CsPbBr2I [Amm2], +1.5% uniaxial strain along [100] by PET-OMAD-S+D3(BJ) (machine-learned potential) -> volume 42.0 Å³ per atom
GaAlIn₂As₄ [P3m1, no. 156] by GGA-PBEsol -> density 5.104 g/cm³, mean distance to the nearest neighbour 2.504 Å, lattice constant a 4.146 Å, lattice constant c 13.68 Å, mean distance from the As site to its 4 nearest neighbours 2.549 Å
Y3ScIn2N6 [Pmmm], +3% biaxial strain in the (001) plane by r²SCAN -> longest distance from N to its first shell of neighbours 2.453 Å, strain normal to the (001) plane -1.422 %
GaN, biaxially strained by -1.5% in the (0001) plane by r²SCAN -> volume 11.4 Å³ per atom [measured: unstrained GaN (P63mc): volume = 11.52 Å³/atom (diffraction)]
VSeS [P6̄m2, no. 187], in the MoSeS lattice by GGA-PBE -> net moment 0.28 μB per atom
ZnSn₂Pb₃S₆ [P4mm, no. 99], under 0.5 GPa by r²SCAN -> volume 24.7 Å³ per atom
Ga₃InO₆ [R3̄, no. 148], R3̄ configuration, 12% heteroatomic pairs by PBE+D3 (remark: doubtful: it includes the strain energy of another functional's geometry) -> energy relative to the R3 order 2.263 meV/atom
demicheleite-(Cl) (BiSCl), biaxially strained by -1% in the (001) plane by LDA -> volume 24.2 Å³ per atom [measured: unstrained BiSCl (Pnma): volume = 25.33 Å³/atom (diffraction)]
BaLi₄Se₂I₂ [P4/mmm, no. 123] by GGA-PBEsol -> volume 29.1 Å³ per atom
GeSi₂O₆ [C2, no. 5] by GGA-PBE -> lowest optical phonon at the zone centre (negative if imaginary) 113.9 cm⁻¹, mean electronic relative permittivity 2.617, long-wavelength refractive index (mean over directions) 1.618
delta′-Ti₂N [I4₁/amd, no. 141], +1.5% biaxial strain in (001), no Poisson relaxation by GGA-PBE -> mean distance to the nearest neighbour 2.049 Å, shortest distance from Ti to its first shell of neighbours 2.049 Å, longest distance from Ti to its first shell of neighbours 2.112 Å
Pb2HfSnO6 [Amm2] by LAK -> calculated smallest direct gap 3.049 eV